Relaxed structures from a DFT study of interstitial Au in Dy2O3 (Ia-3)

They can include metastable forms and reference structures, such as a clean host or a free molecule. Learned potentials proposed many of the starting structures, and made any amorphous part.

A periodic cell (AuDy32O48, charge +3), relaxed in r2SCAN with forces of up to 0.13 eV/Å left:
81
Lattice="0 0 -10.5989 0 10.5989 0 10.5989 0 0" pbc="T T T"
Dy 2.664 2.995 -10.59
O 9.204 9.337 -9.669
O 3.815 1.376 -9.557
O 1.489 6.678 -9.563
O 6.792 3.953 -9.54
O 9.566 1.575 -9.266
O 1.048 3.801 -9.224
O 4.25 9.065 -9.224
O 1.443 9.624 -9.163
O 6.676 1.073 -9.103
O 3.944 4.297 -9.101
O 6.557 6.968 -9.111
O 9.15 6.587 -8.917
Dy 5.27 2.645 -8.298
Dy 0.233 8.023 -8.33
Dy 8.341 0.185 -8.066
Dy 3.009 0.024 -7.955
Dy 2.289 5.273 -7.942
Au 7.95 7.949 -7.947
Dy 7.557 5.113 -7.83
Dy 0.028 2.652 -7.599
Dy 5.066 7.873 -7.566
O 6.748 9.309 -6.979
O 1.355 1 -6.797
O 9.222 4.224 -6.794
O 9.342 8.929 -6.785
O 4.25 1.496 -6.673
O 3.855 6.271 -6.734
O 1.049 6.831 -6.673
O 6.332 3.722 -6.631
O 9.106 1.345 -6.356
O 1.483 3.921 -6.34
O 3.809 9.218 -6.334
O 6.692 6.559 -6.227
Dy 0.006 0.026 -5.256
Dy 5.253 0.035 -5.266
Dy 2.633 2.301 -5.308
Dy 7.952 2.949 -5.251
Dy 10.593 5.301 -5.297
Dy 5.235 5.223 -5.241
Dy 2.626 7.59 -5.248
Dy 7.87 8.184 -5.094
O 6.774 1.353 -4.264
O 1.471 9.224 -4.274
O 3.744 3.876 -4.184
O 9.097 6.642 -4.204
O 1.008 1.464 -3.96
O 9.557 3.804 -3.93
O 4.243 6.768 -3.901
O 6.294 9.122 -3.933
O 3.932 1.005 -3.847
O 6.657 4.207 -3.761
O 1.365 6.334 -3.8
O 9.206 9.517 -3.825
Dy 5.281 2.63 -2.969
Dy 0.025 7.945 -2.988
Dy 7.616 0.039 -2.657
Dy 2.318 10.59 -2.667
Dy 2.98 5.306 -2.632
Dy 8.281 5.258 -2.641
Dy 0.017 2.667 -2.329
Dy 5.273 7.952 -2.311
O 9.24 1.09 -1.537
O 1.366 4.292 -1.451
O 6.691 6.379 -1.473
O 3.933 9.562 -1.498
O 6.34 1.493 -1.368
O 9.604 6.774 -1.365
O 1.055 9.129 -1.397
O 4.289 3.832 -1.338
O 1.553 1.421 -1.115
O 6.8 9.254 -1.094
O 9.124 3.944 -1.034
O 3.827 6.672 -1.024
Dy 8.027 7.712 -0.203
Dy 0.063 0.073 -0.056
Dy 7.946 2.349 -0.048
Dy 0.046 5.262 -0.033
Dy 5.292 5.27 -0.044
Dy 2.672 8.306 -0.05
Dy 5.304 10.595 -0.002

A periodic cell (AuDy32O48, charge +3, atomic moments summing to 1.9 μB), relaxed in r2SCAN with forces of up to 0.11 eV/Å left:
81
Lattice="0 0 -10.5989 0 10.5989 0 10.5989 0 0" pbc="T T T"
Dy 5.284 0.007 -10.595
Dy 2.643 2.993 -10.591
O 3.793 1.379 -9.553
O 6.757 3.919 -9.58
O 1.506 6.672 -9.539
O 9.036 9.225 -9.445
O 9.537 1.522 -9.222
O 1.041 3.806 -9.219
O 6.442 6.86 -9.208
O 4.217 9.097 -9.23
O 6.649 1.076 -9.085
O 3.92 4.278 -9.11
O 1.376 9.593 -9.122
O 9.208 6.453 -9.034
Dy 5.248 2.648 -8.29
Dy 0.198 7.964 -8.275
Dy 2.973 0.037 -7.949
Dy 8.273 0.212 -7.932
Dy 7.605 5.095 -7.95
Dy 2.306 5.27 -7.933
Au 7.939 7.953 -7.941
Dy 0.03 2.659 -7.591
Dy 5.08 7.942 -7.607
O 1.358 1.029 -6.771
O 9.229 4.231 -6.797
O 3.902 6.313 -6.76
O 6.67 9.453 -6.848
O 4.237 1.501 -6.663
O 6.342 3.784 -6.66
O 1.062 6.81 -6.652
O 9.436 9.046 -6.674
O 6.841 6.681 -6.437
O 9.121 1.388 -6.302
O 1.485 3.927 -6.329
O 3.773 9.234 -6.343
Dy 5.248 0.029 -5.267
Dy 2.636 2.314 -5.291
Dy 7.948 2.986 -5.258
Dy 5.266 5.262 -5.269
Dy 10.593 5.3 -5.288
Dy 2.635 7.603 -5.251
Dy 0.015 0.028 -5.25
Dy 7.928 8.287 -5.083
O 6.77 1.373 -4.267
O 3.81 3.932 -4.258
O 9.082 6.664 -4.217
O 1.487 9.23 -4.24
O 1.024 1.484 -3.921
O 9.552 3.809 -3.915
O 4.264 6.783 -3.924
O 6.3 9.135 -3.906
O 3.918 1.038 -3.811
O 6.661 4.252 -3.795
O 1.366 6.341 -3.795
O 9.219 9.549 -3.776
Dy 5.289 2.651 -2.982
Dy 0.024 7.944 -2.974
Dy 2.298 0.004 -2.638
Dy 7.59 0.045 -2.638
Dy 2.98 5.303 -2.646
Dy 8.288 5.262 -2.645
Dy 10.589 2.656 -2.301
Dy 5.255 7.962 -2.309
O 9.216 1.054 -1.489
O 1.361 4.268 -1.471
O 6.658 6.357 -1.508
O 3.913 9.565 -1.489
O 6.327 1.498 -1.368
O 4.254 3.823 -1.362
O 9.578 6.771 -1.377
O 1.014 9.123 -1.36
O 6.795 9.242 -1.066
O 1.469 1.375 -1.026
O 9.108 3.935 -1.016
O 3.791 6.676 -1.044
Dy 7.949 7.619 -0.2
Dy 0.012 0.044 -0.015
Dy 7.93 2.321 -0.025
Dy 0.031 5.278 -0.016
Dy 5.263 5.279 -0.033
Dy 2.644 8.303 -0.032

A periodic cell (AuDy32O48, charge +1), relaxed in r2SCAN with forces of up to 0.14 eV/Å left:
81
Lattice="0 0 -10.5989 0 10.5989 0 10.5989 0 0" pbc="T T T"
Dy 2.619 2.968 -10.591
O 3.864 1.386 -9.592
O 6.78 3.919 -9.557
O 1.478 6.621 -9.573
O 9.031 9.198 -9.552
O 9.533 1.497 -9.252
O 4.281 9.082 -9.252
O 1.241 9.296 -9.345
O 1.023 3.806 -9.222
O 6.316 6.774 -9.231
O 6.644 1.038 -9.111
O 3.914 4.248 -9.108
O 9.178 6.274 -9.135
Dy 5.318 2.692 -8.307
Dy 10.502 7.801 -8.298
Dy 3.41 -0.001 -7.954
Dy 2.31 5.301 -7.951
Dy 7.559 5.3 -7.951
Dy 8.239 10.597 -7.95
Au 0.822 -0.001 -7.943
Dy 10.499 2.799 -7.603
Dy 5.319 7.904 -7.594
O 9.177 4.325 -6.765
O 3.914 6.351 -6.791
O 6.644 9.56 -6.79
O 4.275 1.516 -6.65
O 6.314 3.825 -6.67
O 1.022 6.793 -6.678
O 9.534 9.105 -6.647
O 1.229 1.309 -6.546
O 9.025 1.4 -6.349
O 1.48 3.979 -6.33
O 6.782 6.679 -6.343
O 3.864 9.212 -6.312
Dy 7.91 3.019 -5.285
Dy 5.278 5.32 -5.285
Dy 10.591 5.315 -5.273
Dy 2.617 7.633 -5.311
Dy 7.931 8.281 -5.294
Dy 5.32 0.003 -5.24
Dy 2.654 2.37 -5.228
Dy 10.478 0.067 -5.135
O 9.077 6.672 -4.254
O 1.449 9.267 -4.284
O 6.788 1.385 -4.239
O 3.804 3.953 -4.236
O 1.054 1.523 -3.853
O 9.541 3.8 -3.924
O 4.223 6.811 -3.937
O 6.333 9.098 -3.928
O 3.928 1.07 -3.787
O 6.649 4.272 -3.797
O 1.366 6.355 -3.804
O 9.181 9.54 -3.753
Dy 5.295 2.674 -2.973
Dy 10.583 7.927 -3.008
Dy 2.307 0.001 -2.651
Dy 7.564 0 -2.651
Dy 2.973 5.3 -2.65
Dy 8.275 5.299 -2.65
Dy 10.581 2.673 -2.291
Dy 5.294 7.926 -2.329
O 9.182 1.056 -1.548
O 1.366 4.243 -1.5
O 6.649 6.329 -1.504
O 3.927 9.531 -1.514
O 6.333 1.501 -1.375
O 4.225 3.789 -1.366
O 9.541 6.798 -1.376
O 1.054 9.078 -1.444
O 3.804 6.646 -1.064
O 6.789 9.214 -1.065
O 1.451 1.334 -1.016
O 9.076 3.927 -1.045
Dy 10.48 10.538 -0.16
Dy 2.656 8.229 -0.073
Dy 5.322 10.597 -0.063
Dy 7.931 2.316 -0.007
Dy 5.278 5.28 -0.016
Dy 10.592 5.282 -0.029
Dy 7.911 7.582 -0.017

A periodic cell (AuDy32O48, charge -1), relaxed in r2SCAN with forces of up to 0.15 eV/Å left:
81
Lattice="0 0 -10.5989 0 10.5989 0 10.5989 0 0" pbc="T T T"
Dy 0.101 0.102 -10.503
O 4.123 1.534 -10.034
O 6.772 3.925 -9.591
O 1.497 6.693 -9.586
O 9.134 9.269 -9.563
O 6.338 6.804 -9.256
O 9.491 1.515 -9.193
O 3.883 4.371 -9.227
O 4.29 9.059 -9.239
O 6.692 1.019 -9.106
O 0.595 4.111 -9.086
O 9.178 6.406 -9.123
O 1.409 9.488 -9.087
Au 2.177 2.167 -8.434
Dy 5.248 2.622 -8.396
Dy 10.581 7.948 -8.296
Dy 2.211 5.252 -7.982
Dy 7.573 5.305 -7.994
Dy 8.277 10.579 -7.944
Dy 3.027 10.352 -7.844
Dy 10.365 2.752 -7.568
Dy 5.307 7.878 -7.601
O 3.877 6.297 -6.814
O 6.67 9.499 -6.817
O 4.367 1.374 -6.723
O 6.295 3.789 -6.727
O 9.109 4.343 -6.731
O 1.012 6.773 -6.679
O 9.525 9.074 -6.659
O 1.516 0.592 -6.489
O 6.771 6.636 -6.357
O 9.056 1.364 -6.315
O 3.877 9.105 -6.255
O 1.378 3.882 -6.238
Dy 2.623 2.21 -5.352
Dy 5.248 5.247 -5.357
Dy 7.877 3.003 -5.299
Dy 10.559 5.302 -5.272
Dy 2.611 7.572 -5.296
Dy 7.943 8.246 -5.302
Dy 5.333 10.56 -5.301
Dy 10.546 10.57 -5.227
O 6.806 1.349 -4.266
O 3.789 3.879 -4.309
O 9.079 6.661 -4.233
O 1.481 9.181 -4.196
O 4.248 6.77 -3.968
O 1.019 1.499 -3.912
O 9.498 3.787 -3.936
O 6.372 9.079 -3.943
O 3.925 1.014 -3.831
O 6.636 4.248 -3.834
O 1.347 6.339 -3.8
O 9.207 9.481 -3.764
Dy 5.306 2.611 -3.03
Dy 10.589 7.952 -2.956
Dy 3.003 5.307 -2.727
Dy 8.245 5.301 -2.662
Dy 2.308 10.585 -2.652
Dy 7.648 10.59 -2.651
Dy 5.301 7.944 -2.358
Dy 10.578 2.66 -2.329
O 1.36 4.293 -1.551
O 9.269 1.041 -1.47
O 4.344 3.879 -1.499
O 6.662 6.372 -1.526
O 3.945 9.526 -1.531
O 6.41 1.483 -1.425
O 9.481 6.839 -1.396
O 1.042 9.135 -1.335
O 1.513 1.413 -1.114
O 9.072 3.945 -1.079
O 3.787 6.672 -1.105
O 6.839 9.208 -1.123
Dy 2.75 3.04 -0.245
Dy 10.569 5.375 -0.053
Dy 7.95 2.308 -0.021
Dy 5.302 5.332 -0.045
Dy 7.952 7.649 -0.015
Dy 2.66 8.277 -0.025
Dy 5.375 10.552 -0.035

A periodic cell (AuDy32O48, charge -3), relaxed in r2SCAN with forces of up to 0.29 eV/Å left:
81
Lattice="0 0 -10.5989 0 10.5989 0 10.5989 0 0" pbc="T T T"
Dy 10.578 5.362 -10.591
Dy 7.929 7.603 -10.567
Dy 0.014 0.061 -10.427
Dy 2.575 2.95 -10.421
O 3.993 1.389 -9.777
O 6.751 3.938 -9.583
O 9.077 9.234 -9.588
O 1.503 6.665 -9.531
O 9.386 1.729 -9.302
O 4.38 9.042 -9.293
O 1.578 9.468 -9.289
O 0.888 3.941 -9.239
O 6.324 6.748 -9.241
O 6.678 1.025 -9.115
O 3.903 4.32 -9.121
O 9.206 6.367 -9.072
Dy 5.284 2.654 -8.335
Dy 0.03 8.029 -8.218
Dy 3.321 0.042 -8.036
Dy 7.59 5.283 -7.961
Dy 8.352 0.013 -7.887
Dy 2.232 5.226 -7.891
O 2.295 2.162 -7.797
Dy 0.007 2.654 -7.687
Dy 5.306 7.903 -7.598
Au 0.803 0.007 -7.411
O 9.152 4.269 -6.765
O 3.852 6.331 -6.805
O 6.67 9.498 -6.796
O 4.536 1.397 -6.665
O 6.28 3.825 -6.698
O 0.985 6.722 -6.664
O 9.347 8.889 -6.568
O 6.732 6.602 -6.34
O 3.952 9.161 -6.327
O 8.923 1.38 -6.217
O 1.368 3.954 -6.165
Dy 2.644 2.242 -5.526
Dy 2.512 7.756 -5.39
Dy 7.872 3.017 -5.294
Dy 5.192 5.283 -5.321
Dy 10.518 5.294 -5.273
Dy 5.343 10.543 -5.266
Dy 7.861 8.178 -5.248
Dy 10.402 10.589 -5.04
O 3.74 3.852 -4.331
O 6.774 1.37 -4.195
O 9.02 6.613 -4.176
O 1.423 9.2 -4.075
O 1.012 1.51 -3.966
O 4.184 6.794 -3.968
O 9.471 3.78 -3.889
O 6.318 9.072 -3.879
O 3.884 1.002 -3.84
O 6.561 4.26 -3.777
O 1.318 6.339 -3.792
O 9.128 9.403 -3.681
Dy 5.21 2.604 -3.005
Dy 10.573 7.911 -2.908
Dy 2.933 5.242 -2.702
Dy 2.281 0.016 -2.616
Dy 8.215 5.27 -2.625
Dy 7.591 10.584 -2.62
Dy 10.584 2.666 -2.291
Dy 5.254 7.905 -2.342
O 9.22 1.057 -1.522
O 1.343 4.266 -1.472
O 6.62 6.332 -1.495
O 3.925 9.526 -1.536
O 6.309 1.462 -1.419
O 4.186 3.757 -1.375
O 9.47 6.788 -1.347
O 1.01 9.097 -1.334
O 3.767 6.604 -1.122
O 6.805 9.173 -1.085
O 1.463 1.398 -1.014
O 9.082 3.949 -1.049
Dy 7.887 2.345 -0.053
Dy 5.234 5.277 -0.032
Dy 2.661 8.249 -0.048
Dy 5.379 10.557 -0.042

A periodic cell (AuDy32O48, charge -2, atomic moments summing to 0.6 μB), relaxed in r2SCAN with forces of up to 0.12 eV/Å left:
81
Lattice="0 0 -10.5989 0 10.5989 0 10.5989 0 0" pbc="T T T"
Dy 0.159 0.158 -10.446
O 4.13 1.551 -10.043
O 6.76 3.931 -9.591
O 1.499 6.677 -9.592
O 9.147 9.276 -9.556
O 3.866 4.466 -9.328
O 6.348 6.814 -9.267
O 9.445 1.523 -9.18
O 4.294 9.059 -9.25
O 6.676 1.01 -9.102
O 0.58 4.119 -9.07
O 9.171 6.41 -9.121
O 1.423 9.443 -9.08
Au 2.207 2.199 -8.404
Dy 5.182 2.659 -8.361
Dy 10.594 7.932 -8.296
Dy 7.57 5.299 -8
Dy 2.246 5.183 -7.945
Dy 3.039 10.364 -7.857
Dy 8.264 10.577 -7.947
Dy 10.374 2.738 -7.561
Dy 5.303 7.873 -7.609
O 3.875 6.311 -6.821
O 6.679 9.469 -6.813
O 4.461 1.274 -6.737
O 6.311 3.783 -6.729
O 9.095 4.336 -6.732
O 1.013 6.761 -6.674
O 9.533 9.064 -6.656
O 1.535 0.578 -6.481
O 6.766 6.626 -6.361
O 9.058 1.353 -6.309
O 3.875 9.092 -6.263
O 1.277 3.868 -6.143
Dy 2.66 2.247 -5.421
Dy 5.221 5.221 -5.383
Dy 7.874 2.995 -5.302
Dy 10.531 5.316 -5.267
Dy 2.604 7.569 -5.303
Dy 7.947 8.24 -5.304
Dy 5.338 10.531 -5.288
Dy 10.562 10.571 -5.232
O 6.813 1.337 -4.257
O 3.783 3.876 -4.294
O 9.062 6.674 -4.207
O 1.485 9.173 -4.195
O 4.242 6.765 -3.977
O 1.012 1.502 -3.927
O 9.471 3.792 -3.926
O 6.396 9.061 -3.93
O 3.931 1.014 -3.844
O 6.626 4.243 -3.839
O 1.337 6.348 -3.792
O 9.217 9.488 -3.763
Dy 5.3 2.605 -3.033
Dy 10.594 7.965 -2.939
Dy 2.309 -0.001 -2.672
Dy 2.995 5.303 -2.73
Dy 8.24 5.299 -2.657
Dy 7.665 10.594 -2.639
Dy 5.298 7.947 -2.364
Dy 10.576 2.657 -2.34
O 9.276 1.048 -1.455
O 4.338 3.879 -1.513
O 1.349 4.298 -1.55
O 6.673 6.396 -1.543
O 3.946 9.532 -1.54
O 6.412 1.484 -1.433
O 9.488 6.84 -1.388
O 1.05 9.15 -1.328
O 1.522 1.426 -1.159
O 9.063 3.947 -1.07
O 3.79 6.679 -1.134
O 6.838 9.217 -1.117
Dy 2.738 3.049 -0.236
Dy 5.316 5.338 -0.073
Dy 7.931 2.308 -0.008
Dy 10.569 5.371 -0.041
Dy 7.964 7.666 -0.012
Dy 2.656 8.264 -0.026
Dy 5.369 10.565 -0.034

A periodic cell (AuDy32O48, atomic moments summing to 0.9 μB), relaxed in r2SCAN with forces of up to 0.12 eV/Å left:
81
Lattice="0 0 -10.5989 0 10.5989 0 10.5989 0 0" pbc="T T T"
Dy 0.062 0.062 -10.542
O 3.937 1.379 -9.768
O 6.783 3.918 -9.58
O 1.488 6.677 -9.578
O 9.124 9.248 -9.568
O 6.349 6.795 -9.253
O 9.504 1.507 -9.196
O 0.841 3.937 -9.229
O 3.915 4.335 -9.204
O 4.286 9.039 -9.248
O 6.677 1.027 -9.116
O 9.205 6.359 -9.121
O 1.407 9.503 -9.097
Au 2.252 2.251 -8.353
Dy 5.289 2.634 -8.348
Dy 10.586 7.945 -8.302
Dy 2.256 5.289 -7.97
Dy 7.579 5.299 -7.983
Dy 8.267 10.571 -7.954
Dy 3.065 10.379 -7.918
Dy 5.316 7.883 -7.606
Dy 10.38 2.684 -7.538
O 9.139 4.305 -6.76
O 3.898 6.306 -6.815
O 6.662 9.511 -6.81
O 1.375 0.84 -6.668
O 4.334 1.401 -6.69
O 6.306 3.789 -6.706
O 1.024 6.783 -6.687
O 9.532 9.08 -6.671
O 6.783 6.642 -6.355
O 9.038 1.356 -6.318
O 1.401 3.915 -6.27
O 3.844 9.139 -6.298
Dy 2.634 2.257 -5.315
Dy 7.883 2.998 -5.288
Dy 5.268 5.268 -5.336
Dy 10.562 5.311 -5.286
Dy 2.621 7.579 -5.305
Dy 7.941 8.26 -5.303
Dy 5.319 10.563 -5.294
Dy 10.561 10.568 -5.265
O 6.794 1.352 -4.255
O 3.789 3.898 -4.299
O 9.083 6.671 -4.241
O 1.484 9.206 -4.246
O 4.249 6.783 -3.963
O 1.026 1.489 -3.927
O 9.511 3.794 -3.942
O 6.363 9.083 -3.934
O 3.917 1.024 -3.822
O 6.642 4.25 -3.821
O 1.351 6.35 -3.81
O 9.211 9.518 -3.788
Dy 5.299 2.622 -3.025
Dy 10.587 7.955 -2.976
Dy 2.998 5.317 -2.722
Dy 8.26 5.301 -2.663
Dy 2.302 10.587 -2.659
Dy 7.629 10.587 -2.65
Dy 10.571 2.651 -2.337
Dy 5.301 7.942 -2.344
O 1.355 4.287 -1.567
O 9.248 1.037 -1.479
O 4.305 3.846 -1.466
O 6.67 6.364 -1.521
O 3.933 9.532 -1.524
O 6.359 1.485 -1.399
O 9.517 6.817 -1.393
O 1.036 9.125 -1.357
O 1.506 1.408 -1.101
O 9.079 3.934 -1.072
O 3.793 6.662 -1.094
O 6.817 9.211 -1.088
Dy 2.684 3.067 -0.225
Dy 7.945 2.302 -0.018
Dy 5.31 5.319 -0.042
Dy 10.568 5.339 -0.043
Dy 7.954 7.629 -0.017
Dy 2.65 8.267 -0.034
Dy 5.339 10.562 -0.036

A periodic cell (AuDy32O48, charge +2, atomic moments summing to 0.9 μB), relaxed in r2SCAN with forces of up to 0.12 eV/Å left:
81
Lattice="0 0 -10.5989 0 10.5989 0 10.5989 0 0" pbc="T T T"
Dy 2.66 2.998 -10.597
Dy 5.303 10.593 -10.597
O 9.182 9.307 -9.652
O 3.808 1.373 -9.559
O 6.786 3.925 -9.552
O 1.509 6.674 -9.563
O 9.565 1.555 -9.249
O 1.048 3.803 -9.224
O 6.438 6.85 -9.181
O 4.251 9.081 -9.219
O 6.675 1.063 -9.102
O 3.939 4.28 -9.102
O 1.425 9.601 -9.144
O 9.201 6.458 -9.038
Dy 5.272 2.639 -8.299
Dy 0.182 7.993 -8.329
Dy 3 0.02 -7.952
Dy 8.329 0.163 -8.017
Dy 7.568 5.135 -7.88
Dy 2.298 5.277 -7.945
Au 7.949 7.948 -7.949
Dy 0.027 2.658 -7.597
Dy 5.116 7.903 -7.568
O 6.696 9.438 -6.859
O 1.359 1.017 -6.795
O 9.223 4.234 -6.794
O 3.874 6.295 -6.753
O 4.25 1.494 -6.673
O 1.047 6.815 -6.678
O 9.459 9.046 -6.716
O 6.333 3.742 -6.648
O 9.111 1.372 -6.345
O 1.49 3.924 -6.338
O 3.789 9.222 -6.334
O 6.716 6.589 -6.244
Dy -0.001 0.006 -5.278
Dy 5.279 0.019 -5.288
Dy 2.638 2.299 -5.301
Dy 7.949 2.965 -5.262
Dy 5.251 5.244 -5.258
Dy 10.594 5.302 -5.3
Dy 2.627 7.592 -5.263
Dy 7.904 8.238 -5.123
O 6.783 1.358 -4.26
O 1.478 9.223 -4.265
O 3.761 3.89 -4.204
O 9.103 6.656 -4.222
O 1.02 1.471 -3.951
O 9.558 3.804 -3.931
O 4.243 6.775 -3.911
O 6.31 9.124 -3.917
O 3.934 1.012 -3.837
O 6.658 4.218 -3.777
O 1.366 6.334 -3.802
O 9.216 9.534 -3.794
Dy 5.281 2.633 -2.975
Dy 0.024 7.945 -2.984
Dy 8.287 5.266 -2.654
Dy 2.316 10.596 -2.664
Dy 7.61 0.031 -2.644
Dy 2.982 5.3 -2.634
Dy 0.017 2.664 -2.323
Dy 5.274 7.951 -2.314
O 9.24 1.079 -1.522
O 1.365 4.285 -1.461
O 6.681 6.362 -1.503
O 3.932 9.562 -1.496
O 6.34 1.493 -1.367
O 9.588 6.772 -1.382
O 1.055 9.121 -1.387
O 4.279 3.826 -1.347
O 1.537 1.407 -1.094
O 6.795 9.24 -1.076
O 9.114 3.939 -1.038
O 3.82 6.673 -1.033
Dy 7.994 7.658 -0.175
Dy 0.048 0.053 -0.04
Dy 7.948 2.332 -0.036
Dy 0.019 5.278 -0.01
Dy 5.299 5.291 -0.02
Dy 2.671 8.304 -0.035

A periodic cell (AuDy32O48, charge +4, atomic moments summing to 0.9 μB), relaxed in r2SCAN with forces of up to 0.15 eV/Å left:
81
Lattice="0 0 -10.5989 0 10.5989 0 10.5989 0 0" pbc="T T T"
Dy 2.651 2.984 -10.592
O 3.802 1.372 -9.561
O 6.749 3.888 -9.613
O 1.479 6.679 -9.526
O 6.385 6.795 -9.279
O 4.206 9.089 -9.252
O 8.909 9.157 -9.313
O 9.549 1.494 -9.227
O 1.042 3.809 -9.228
O 6.656 1.072 -9.076
O 3.918 4.271 -9.126
O 1.367 9.604 -9.129
O 9.136 6.569 -8.911
Dy 5.245 2.643 -8.301
Dy 0.236 7.994 -8.224
Dy 2.986 0.034 -7.957
Dy 7.611 5.041 -7.992
Dy 8.287 0.256 -7.904
Dy 2.313 5.264 -7.94
Au 7.949 7.948 -7.949
Dy 5.063 7.903 -7.673
Dy 0.054 2.654 -7.596
O 6.762 9.327 -6.986
O 1.381 1.026 -6.771
O 9.242 4.225 -6.821
O 3.931 6.292 -6.768
O 4.256 1.488 -6.669
O 6.349 3.803 -6.67
O 6.988 6.739 -6.583
O 1.093 6.807 -6.645
O 9.513 9.101 -6.618
O 3.819 9.217 -6.37
O 9.149 1.409 -6.283
O 1.497 3.925 -6.336
Dy 5.235 0.031 -5.252
Dy 2.648 2.312 -5.305
Dy 7.961 2.994 -5.261
Dy 5.25 5.23 -5.258
Dy 0.006 5.297 -5.294
Dy 2.657 7.606 -5.251
Dy 0.042 0.04 -5.238
Dy 7.993 8.296 -5.071
O 6.78 1.364 -4.29
O 3.828 3.925 -4.272
O 9.093 6.66 -4.214
O 1.515 9.229 -4.234
O 1.056 1.497 -3.914
O 9.561 3.811 -3.92
O 4.277 6.769 -3.937
O 6.322 9.122 -3.942
O 3.938 1.025 -3.824
O 6.671 4.248 -3.8
O 1.376 6.338 -3.802
O 9.247 9.548 -3.757
Dy 5.307 2.641 -2.985
Dy 0.045 7.939 -2.965
Dy 7.602 0.042 -2.65
Dy 2.982 5.298 -2.658
Dy 8.296 5.255 -2.648
Dy 2.317 10.598 -2.641
Dy 10.591 2.656 -2.313
Dy 5.254 7.958 -2.333
O 9.227 1.049 -1.499
O 1.36 4.272 -1.474
O 6.65 6.348 -1.542
O 3.922 9.558 -1.496
O 6.337 1.486 -1.378
O 4.243 3.8 -1.384
O 9.575 6.774 -1.356
O 1.021 9.127 -1.362
O 3.783 6.667 -1.064
O 6.804 9.236 -1.084
O 1.47 1.372 -1.027
O 9.117 3.933 -1.009
Dy 7.904 7.6 -0.227
Dy 5.257 5.258 -0.06
Dy 5.292 0 -0.004
Dy 0.048 0.067 -0.04
Dy 7.937 2.302 -0.037
Dy 0.064 5.266 -0.046
Dy 2.641 8.29 -0.047

A periodic cell (AuDy32O48, charge +5), relaxed in r2SCAN with forces of up to 0.12 eV/Å left:
81
Lattice="0 0 -10.5989 0 10.5989 0 10.5989 0 0" pbc="T T T"
O 3.805 1.383 -9.561
O 6.761 3.929 -9.613
O 1.492 6.67 -9.53
O 4.204 9.082 -9.258
O 8.886 9.162 -9.311
O 9.529 1.492 -9.228
O 1.051 3.792 -9.228
O 6.588 7.016 -9.163
O 6.639 1.095 -9.082
O 3.93 4.295 -9.132
O 1.37 9.616 -9.137
O 9.165 6.585 -8.88
Dy 5.237 2.663 -8.297
Dy 0.288 7.974 -8.249
Dy 2.987 0.048 -7.962
Dy 7.648 5.011 -7.974
Dy 8.249 0.286 -7.923
Dy 2.312 5.249 -7.935
Au 7.949 7.948 -7.948
Dy 0.062 2.634 -7.601
Dy 5.01 7.922 -7.648
O 6.733 9.31 -7.014
O 1.368 1.002 -6.766
O 9.258 4.201 -6.815
O 3.929 6.28 -6.76
O 4.248 1.505 -6.67
O 6.368 3.805 -6.67
O 9.311 8.881 -6.732
O 7.012 6.733 -6.585
O 1.095 6.814 -6.639
O 3.806 9.226 -6.367
O 9.136 1.368 -6.284
O 1.493 3.915 -6.336
Dy 2.641 2.311 -5.299
Dy 5.244 5.212 -5.254
Dy 0.012 5.285 -5.285
Dy 5.213 0.046 -5.242
Dy 0.044 0.055 -5.213
Dy 7.963 2.985 -5.249
Dy 2.662 7.6 -5.237
Dy 7.923 8.248 -5.009
O 6.765 1.368 -4.297
O 3.819 3.923 -4.266
O 9.083 6.638 -4.199
O 1.503 9.227 -4.248
O 1.031 1.479 -3.924
O 9.561 3.804 -3.915
O 4.296 6.765 -3.931
O 6.282 9.137 -3.929
O 3.924 1.031 -3.818
O 6.67 4.248 -3.793
O 1.383 6.336 -3.804
O 9.227 9.529 -3.806
Dy 5.3 2.64 -2.987
Dy 0.048 7.934 -2.985
Dy 7.599 0.061 -2.664
Dy 2.986 5.299 -2.658
Dy 8.297 5.235 -2.633
Dy 2.312 10.596 -2.641
Dy 10.597 2.656 -2.312
Dy 5.25 7.962 -2.313
O 9.226 1.05 -1.505
O 1.375 4.266 -1.48
O 6.67 6.367 -1.492
O 3.916 9.56 -1.494
O 6.336 1.493 -1.384
O 4.267 3.819 -1.375
O 9.615 6.759 -1.369
O 1.003 9.131 -1.368
O 3.795 6.668 -1.05
O 6.814 9.258 -1.098
O 1.48 1.375 -1.033
O 9.132 3.929 -1.001
Dy 7.974 7.648 -0.288
Dy 5.255 5.241 -0.085
Dy 0.085 5.252 -0.056
Dy 2.636 8.296 -0.061
Dy 5.286 0.013 -0.013
Dy 0.056 0.085 -0.045
Dy 7.933 2.312 -0.049
Dy 2.657 2.986 0.001
